First-principles data

[HSE06 hybrid DFT] CsAu2PO4 in I-42m: calculated smallest direct gap = 2.011 eV
[HSE06 hybrid DFT] ZnHg2S2Se in Cmc21: calculated smallest direct gap = 1.050 eV
[SCAN+rVV10] InAl3AsSb3 in P3m1, on the lattice of GaAl3AsSb3: calculated smallest direct gap = 0.704 eV
[HSE06 hybrid DFT] triclinic PbIn2S5 in P1, triclinic, on the lattice of In2SnS5: calculated smallest direct gap = 1.857 eV, hole effective mass (harmonic mean over directions) = 0.761 m_e
[r2SCAN meta-GGA] rhombohedral Zn3HgSTe3 in R3m, rhombohedral, +0.75% biaxial strain in the (0001) plane: calculated smallest direct gap = 0.147 eV
[GW (G₀W₀@PBEsol)] orthorhombic Li3ClI2 in Imm2, orthorhombic: calculated smallest direct gap = 6.296 eV
[evGW@r2SCAN] monoclinic ordered In0.4Al0.6N in C2/m, monoclinic, +2% biaxial strain in the (001) plane: calculated smallest direct gap = 3.313 eV
[r2SCAN0] tetragonal CSe2 in P4_2/mnm, tetragonal, at 2 GPa: calculated smallest direct gap = 3.471 eV
[M06-SX] La2As4O8BrCl in I4/mmm, on the lattice of La2Sb4O8BrCl: calculated smallest direct gap = 1.470 eV
[DD-RSH-CAM+SOC] PbZn2O3 in Immm, at 10 GPa: calculated smallest direct gap = 2.992 eV
[HSE06 hybrid DFT] rock-salt YN in Fm-3m, +2% uniaxial strain along [001], other dimensions held: calculated smallest direct gap = 1.559 eV, strain energy = 5.609 meV atom⁻¹, uniaxial normal stress (compression negative) = 5.923 GPa [lab value: unstrained YN (Fm-3m): smallest direct gap 1.45 eV (powder, optical absorption edge)]
[DFT-LDA] antifluorite Mg2Ge, +2% biaxial strain in the (111) plane (remark: doubtful: the gap is so narrow that the bands may be crossed or inverted): calculated smallest direct gap = 0.611 eV [lab value: unstrained Mg2Ge (antifluorite, Fm-3m): smallest direct gap 1.64 eV (E0 transition at k = 0, tentative assignment, electroreflectance)]
[evGW0@r2SCAN] rhombohedral Al4InN2P3 in R3m, rhombohedral, +2% biaxial strain in the (0001) plane, other dimensions held: calculated smallest direct gap = 0.943 eV
[HSE06+D3] C2N4O4S3 in C2/c, at 4.5 GPa: calculated smallest direct gap = 2.414 eV, hole effective mass (harmonic mean over directions) = 1.870 m_e
[B3PW91] tetragonal K2TeBrCl5 in I4mm, tetragonal, +2.4% uniaxial strain along [100]: calculated smallest direct gap = 3.733 eV
[DFT-LDA] GaInO3 II, +2.25% shear strain between [11-20] and [0001]: calculated smallest direct gap = 1.732 eV [lab value: unstrained GaInO3 (β-Ga2O3 type, C2/m): band gap 3.3 eV (approximate)]